We ran DFT-r2SCAN on Rb4OI2 [I4/mmm, tetragonal] and found that its density is 3.60 g cm⁻³, its energy above the lowest-energy combination of other phases is -6 meV atom⁻¹ and its cohesive energy of the solid is 2.67 eV atom⁻¹.
When ThGdAsO2 [Cmce, orthorhombic] is calculated with DFT-r2SCAN, the density is 8.89 g cm⁻³ and the cohesive energy of the solid is 6.81 eV atom⁻¹.
We ran DFT-r2SCAN on Sr2ZrNbO6 [P21/c] and found that its magnetization M is 0.00 Bohr magnetons per atom.
We ran r2SCAN+rVV10 on PdK2Br2F2 [Cmmm, orthorhombic] and found that its cell volume per atom is 23.2 A^3/atom.
We ran DFT-r2SCAN on RhO2H [P212121] and found that its cell volume per atom is 8.2 A^3/atom.
When CuNi2Ti [I4/mmm, tetragonal] is calculated with DFT-r2SCAN, the K0 is 195 GPa.
When MnCoK2S4 [P2/c, monoclinic] is calculated with DFT-r2SCAN, the E_f is -1.01 eV atom⁻¹.
We ran r2SCAN+rVV10 on FeMnPb2O6 [I4mm, tetragonal] and found that its highest magnetic moment on any atom is 3.35 μB, its saturation magnetic polarisation Js is 0.70 T, its magnitude of the spin polarisation P at the Fermi energy is 88 % and its energy gain of the FM state over the most stable alternative spin configuration is 7 meV per magnetic atom.
We ran DFT-PBE on CuNaRb2Cl4 [Fddd, orthorhombic] and found that its E_f is -1.48 eV atom⁻¹.
We ran the RPA on the volume (on PBEsol's orbitals) on CdLa2O4 [C2/m, monoclinic] and found that its equilibrium volume V0 within the random phase approximation (RPA) is 17.57 A^3/atom.
We ran HSEsol on SnZrBa2O6 [P-3m1, trigonal] and found that its cell volume per atom is 14.6 A^3/atom.
When VHfBr6 [P-31m, trigonal] is calculated with r2SCAN+rVV10, the cell volume per atom is 29.8 A^3/atom.
We ran DFT-HSE06 on In2Te3 [Cc, monoclinic] and found that its E_f is -0.44 eV atom⁻¹. As measured, In2Te3 (ZnS type, F-43m) has a formation enthalpy of -199 kJ/mol (298 K).
When MnPdF4 [Cmmm] is calculated with r2SCAN+U, the density is 4.79 g cm⁻³.
When Y2WO6 [P42/mnm] is calculated with DFT-PBE, the E_f is -2.98 eV atom⁻¹. When Y2WO6 (P2/c) is measured, the formation enthalpy is -2929 kJ/mol.
We ran DFT-PBE on CuNdSe2 [P21/c, monoclinic] and found that its E_f is -1.24 eV atom⁻¹.
We ran DFT-r2SCAN on Os4Ta2EuSi2 [I4/mmm, tetragonal] and found that its density is 14.42 g cm⁻³, its cohesive energy of the solid is 7.14 eV atom⁻¹ and its N(EF) is 0.40 per eV per atom.
We ran DFT-r2SCAN on Re2W3B2 [C2/c, monoclinic] (NM calculation) and found that its K0 is 345 GPa.
When PbPd2Li [Fm-3m, cubic] is calculated with DFT-r2SCAN, the density is 10.66 g cm⁻³, the energy above the lowest-energy combination of other phases is 7 meV atom⁻¹, the cohesive energy of the solid is 3.58 eV atom⁻¹ and the N(EF) is 0.40 per eV per atom.
When Sn2Ga2In2Mn6Li [Amm2, orthorhombic] is calculated with DFT-r2SCAN, the magnetization M is 0.00 Bohr magnetons per atom.
We ran r2SCAN+rVV10 on VAs2 [Immm, orthorhombic] and found that its shear modulus G is 89 GPa and its modulus of elasticity is 217 GPa.
When Sn3Na [I4132, cubic] is calculated with DFT-r2SCAN, the density is 5.79 g cm⁻³, the cohesive energy of the solid is 2.69 eV atom⁻¹ and the N(EF) is 0.54 per eV per atom.
When PtTl2S2 [Immm, orthorhombic] is calculated with DFT-r2SCAN, the shear modulus G is 9 GPa and the modulus of elasticity is 26 GPa.
We ran r2SCAN+U on Ca2FeReO6 [P21/c] and found that its highest magnetic moment on any atom is 3.44 μB, its saturation magnetic polarisation Js is 0.30 T and its energy gain of the FM state over the most stable alternative spin configuration is 32 meV per magnetic atom. Measurements on it find an ordered moment of 4 μB (monoclinic double perovskite, low-temperature phase 1, for Fe, 2 K, neutron powder diffraction) and a saturation moment per atom of 0.312 μB (polycrystal, 4 K, extraction magnetometry at 30 T).
We ran r2SCAN+rVV10 on UPaO4Cl2 [P21/m, monoclinic] and found that its density is 6.49 g cm⁻³, its energy above the lowest-energy combination of other phases is -2 meV atom⁻¹ and its cohesive energy of the solid is 6.62 eV atom⁻¹.
When Co6YLu2 [R-3m, rhombohedral] (NM calculation) is calculated with DFT-r2SCAN, the E_f is 0.01 eV atom⁻¹.
When Be3Cr [Pm-3m, cubic] is calculated with DFT-r2SCAN, the shear modulus G is 146 GPa and the modulus of elasticity is 339 GPa.
We ran DFT-HSE06 on HgLiCsS2 [I-4m2, tetragonal] and found that its theoretical smallest valence-to-conduction band separation at the same k-point is 2.22 eV.
We ran r2SCANh on NaBaVO4 [P3] and found that its magnetization M is 0.00 Bohr magnetons per atom.
When GaRhI6 [Fdd2] is calculated with r2SCAN+D4, the theoretical bandgap is 1.42 eV.
When CoCsBr3 [P63/mmc, hexagonal] is calculated with r2SCAN+U+rVV10, the E_f is -1.28 eV atom⁻¹.
We ran DFT-r2SCAN on Al9Zn8La2 [R-3m, rhombohedral] and found that its density is 5.21 g cm⁻³, its cohesive energy of the solid is 2.96 eV atom⁻¹ and its N(EF) is 0.353 per eV per atom.